First-principles data

## Mo1 S1 Se1, arsenic at the sulfur position (As_S) in a sheet, 25% As doping
PW91 results
remark: doubtful
work function: 5.22 eV

## Zn2SSe (Pmc21), (010) surface, 6.8 Å film
DFT (PBE) results
electron affinity: 3.83 eV

## LaTe2 (Pma2), (100) surface, 20.3 Å film
MS2 results
remark: doubtful: it includes the strain energy of another functional's geometry
surface energy: 0.66 J/m²

## Mo3Nb2VS12, sheet
DFT (PBE) results
theoretical band gap: 0.00 eV

## BAlAsBi (R3m), (11-20) surface, 5.9 Å film
MS2 results
remark: doubtful: it includes the strain energy of another functional's geometry
surface energy: 0.69 J/m²

## (11-20) As3 Ga1 In2 surface (P3m1, trigonal), d_slab = 6.3 Å
DFT (PBEsol) results
mean distance to the nearest neighbour: 2.541 Å
distance between the film's outermost nuclei: 4.848 Å
shortest distance between two atoms: 2.437 Å

## Cl1 Na3 O1 (Pm-3m, cubic), neutral lithium interstitial defect (Li_i), pure-element reservoirs, 40-atom supercell
vdW-DF-C09 results
remark: doubtful: it includes the strain energy of another functional's geometry
formation energy: 1.90 eV

## Cu2AgTeS3Cl (Cm)
PET-OMat-S+D3(BJ) (machine-learned potential) results
formation energy: -0.28 eV per atom

## Hf4 N5 Ti1 (I4/mmm, tetragonal), neutral missing nitrogen atom (v_N) (next to 6 Hf), supercell of 50 atoms
r2SCAN meta-GGA results
density of states within about 0.4 eV of the Fermi level: 0.330 states/eV per atom

## S3 Se1 Ta1 W1 (Pm, monoclinic)
DFT-LDA results
density of states within about 0.4 eV of the Fermi level: 0.429 states/eV per atom

## In4 O3 Te3 (P1, triclinic), neutral missing indium atom (v_In) (site 3 of 4), supercell of 30 atoms
DFT (PBEsol) results
remark: doubtful: it relaxed to a cell whose proportions differ from the given one's by over 8%
density of states within about 0.4 eV of the Fermi level: 0.166 states/eV per atom

## C1 N2 Nb2 Ta1 (Immm, orthorhombic), hafnium at the niobium position (Hf_Nb), 10% Hf doping
DFT (PBE) results
density of states within about 0.4 eV of the Fermi level: 0.398 states/eV per atom

## (010) MnP-type cobalt arsenide surface, d_slab = 7.0 Å
DFT-LDA results
density of states within about 0.4 eV of the Fermi level: 0.904 states/eV per atom
largest spin moment on one atom: 0.000 μB

## Mo2 S5 Ta2 Te3 (Cm, monoclinic), indium at the molybdenum position (In_Mo) (12-fold site), 12.5% In doping
PBE+D3(BJ) results
lattice constant a: 26.25 Å
lattice constant b: 3.342 Å
lattice constant c: 5.774 Å
mean distance from the doped site to its 2 nearest neighbours: 2.535 Å
change in volume per atom: 1.467 %

## (010) Ge1 O4 Ti1 surface (Cmmm, orthorhombic), d_slab = 6.5 Å
vdW-DF2 results
remark: doubtful: it includes the strain energy of another functional's geometry
surface energy: 0.68 J/m²

## rutile vanadium dioxide
SevenNet-0 (machine-learned potential) results
remark: doubtful: it relaxed to a cell whose proportions differ from the given one's by over 8%
volume: 10.3 Å³ per atom
measured: volume = 9.77 Å³/atom (diffraction)